crystal	space group	case	experiment	method	remark	result
C$_5$H$_4$N$_2$O$_3$Se$_2$	#2	-	-	rVV10	doubtful	reciprocal of the direction-averaged inverse hole effective mass 2.368 m₀
ferroelectric LiO$_3$Ta	#161	under uniaxial strain of +2% in the [1$\bar{1}$00] direction	-	DFT (PBEsol)	doubtful	reciprocal of the direction-averaged inverse hole effective mass 1.998 m₀
Ag$_2$Cl$_4$Mn	#82	-	-	sX-LDA	-	reciprocal of the direction-averaged inverse hole effective mass 1.184 m₀; max. atomic spin moment m$_s$ 4.685 μB
CaO$_6$Pd$_2$Sr	#38	-	-	LAK	-	reciprocal of the direction-averaged inverse hole effective mass 2.282 m₀
BiPb2NbO6	Amm2	-	-	DFT (PBEsol)	-	reciprocal of the direction-averaged inverse hole effective mass 0.613 m₀
BaKP	#216	+2.4% equibiaxial strain in (110)	-	DFT (PBEsol)	doubtful	reciprocal of the direction-averaged inverse hole effective mass 1.249 m₀
ordered Mg$_{0.4}$Zn$_{0.6}$Se	#44	with the lattice vectors of Mg$_2$Zn$_3$S$_5$	-	DFT (PBEsol)	-	reciprocal of the direction-averaged inverse hole effective mass 0.340 m₀
S$_4$SeSr$_6$Te	#12	-	-	SCAN	-	reciprocal of the direction-averaged inverse hole effective mass 0.546 m₀
RbPtO6I	P-31c	-	-	DFT (PBEsol)	doubtful	reciprocal of the direction-averaged inverse hole effective mass 4.468 m₀
Ca$_3$O$_6$W	#225	at p = 3 GPa	-	DFT (LDA)	-	reciprocal of the direction-averaged inverse hole effective mass 1.419 m₀
Ba$_2$BiO$_6$Ta	#12	under uniaxial strain of -1.5% in the [010] direction	-	DFT (r2SCAN)	doubtful	reciprocal of the direction-averaged inverse hole effective mass 0.415 m₀
Ni$_2$O$_4$Si spinel	-	under uniaxial strain of -1% in the [111] direction	unstrained Ni2O4Si (Pnma): ordered moment 2.03 μB (for Ni, 2 K, neutron powder diffraction)	DFT (r2SCAN)	-	reciprocal of the direction-averaged inverse hole effective mass 1.355 m₀; max. atomic spin moment m$_s$ 1.663 μB; total energy per atom referenced to zero strain 0.856 meV per atom; stress along the uniaxial loading direction (positive for tension) -2.713 GPa
CsBH2F2	P-4m2	Pmm2 order with 67% unlike pairs	-	DFT (r2SCAN)	-	reciprocal of the direction-averaged inverse hole effective mass 5.613 m₀; energy per atom referenced to the Imm2 atomic arrangement 4.035 meV per atom
ordered Si$_{0.375}$Ge$_{0.625}$O$_2$	#1	-	-	DFT (r2SCAN)	doubtful	reciprocal of the direction-averaged inverse hole effective mass 3.792 m₀
Sr2Nb2O7	Cmc21	-1.6% uniaxial strain along [001]	-	DFT (PBEsol)	doubtful	reciprocal of the direction-averaged inverse hole effective mass 2.541 m₀
AgScSe$_4$Zr	#74	-	-	SCAN+rVV10	-	reciprocal of the direction-averaged inverse hole effective mass 0.302 m₀
GePd$_2$S$_6$	#12	-	-	DFT (r2SCAN)	-	reciprocal of the direction-averaged inverse hole effective mass 1.109 m₀; median ħω of optical transitions 2.632 eV
wurtzite-stannite Cu$_2$MgS$_4$Si	-	-1% equibiaxial strain in (001)	-	DFT (PBEsol)	-	reciprocal of the direction-averaged inverse hole effective mass 0.742 m₀; total energy per atom referenced to zero strain 1.761 meV per atom; mean in-plane stress σ$_∥$ (positive = tensile) -1.451 GPa
Cs$_2$S$_4$U	#139	-	-	DFT (PBEsol)	-	reciprocal of the direction-averaged inverse hole effective mass 0.820 m₀; Voigt–Reuss–Hill shear modulus 12.87 GPa; E$_{Hill}$ 33.68 GPa; C$_{11}$ 92.46 GPa; C$_{12}$ 11.38 GPa
Cl$_2$GeSeSr$_4$	#10	-	-	DFT (r2SCAN)	doubtful: the gap is so narrow that the bands may be inverted	reciprocal of the direction-averaged inverse hole effective mass 0.270 m₀
ordered Hg$_{0.6}$Zn$_{0.4}$S	#119	under uniaxial strain of +0.5% in the [001] direction	-	DFT (r2SCAN)	-	reciprocal of the direction-averaged inverse hole effective mass 0.199 m₀; total energy per atom referenced to zero strain 0.058 meV per atom; stress along the uniaxial loading direction (positive for tension) 0.189 GPa
K2O	P42/mnm	-	-	rev-vdW-DF2	doubtful	reciprocal of the direction-averaged inverse hole effective mass 3.944 m₀
ordered Hf$_{0.75}$Zr$_{0.25}$O$_2$	#166	-	-	DFT (r2SCAN)	-	reciprocal of the direction-averaged inverse hole effective mass 0.713 m₀
NaSrHfNbO6	F-43m	+1% biaxial strain in the (001) plane	-	DFT (r2SCAN)	doubtful	reciprocal of the direction-averaged inverse hole effective mass 1.476 m₀
Mg2PbZnS4	P3m1	-	-	PBEsol+D3(BJ)	doubtful	reciprocal of the direction-averaged inverse hole effective mass 1.549 m₀
CdHgMgSe$_3$	#20	-	-	PBEsol+D3(BJ)	doubtful: this method may have relaxed the cell to another structure than the given one	reciprocal of the direction-averaged inverse hole effective mass 0.444 m₀
C$_4$H$_{12}$Sn	#62	-	-	HSE06+D3(BJ)	doubtful	reciprocal of the direction-averaged inverse hole effective mass 5.417 m₀
CaH$_6$MgSr	#156	-	-	DFT (r2SCAN)	-	reciprocal of the direction-averaged inverse hole effective mass 0.490 m₀; Voigt–Reuss–Hill shear modulus 39.34 GPa; E$_{Hill}$ 93.39 GPa; C$_{11}$ 102.1 GPa; C$_{12}$ 17.57 GPa
CO$_2$	#136	at p = 0.5 GPa	-	PBEsol+D3(BJ)	doubtful	reciprocal of the direction-averaged inverse hole effective mass 2.794 m₀
Si2C3	C2/m	-	-	PBEsol+D3(BJ)	-	reciprocal of the direction-averaged inverse hole effective mass 0.423 m₀
Sr2Ca2MgCdP4	Cm	-	-	DFT (PBEsol)	-	reciprocal of the direction-averaged inverse hole effective mass 0.381 m₀
delafossite AgAlO$_2$	#166	under uniaxial strain of -0.75% in the [11$\bar{2}$0] direction	-	DFT (PBEsol)	doubtful	reciprocal of the direction-averaged inverse hole effective mass 1.087 m₀